First-principles data

cubic PdSe₂ by r²SCAN → volume 20.2 Å³ per atom; vs observed: PdSe2 (Pbca): volume = 21.20 Å³/atom (diffraction)